| Compound | Space group | Case | Method | Remark | Calculated energy band gap [eV] | experimental value |
|---|---|---|---|---|---|---|
| Ge4Te3Se | P2/c | - | HSE | - | 0.59 | - |
| SmHfF7 | P2_1/c | - | HSE | 4f levels left out | 9.42 | - |
| Ba3Lu2O7 | I4/mmm | - | HSE | - | 0.00 | - |
| Sr16V12O39 | P-1 | - | r2SCAN+U | - | 0.31 | - |
| LiGaGe-type lithium zinc antimonide | - | - | HSE | - | 1.01 | - |
| Sc23InAl40O96 | C222 | - | HSE | - | 5.84 | - |
| TlAsTe2 | R3m | - | r2SCAN+rVV10 | - | 0.32 | TlAsTe2 (amorphous): optical gap 0.62 eV (300 K) |
| La2Ti3O9 | Pmmm | - | HSE | - | 3.26 | - |
| Zr3Al4C6 | R-3m | - | HSE | - | 0.00 | - |
| PaFeAl | C2/m | - | r²SCAN | - | 0.00 | - |
| 1T-HfS2 | P-3m1 | start: r²SCAN | GW (G₀W₀@r2SCAN) | - | 2.07 | band gap 2.06 eV (an indirect gap, at 20 K, by optical transmittance and thermoreflectance, on a single crystal) |
| copper aluminate spinel | - | - | r²SCAN | - | 0.24 | - |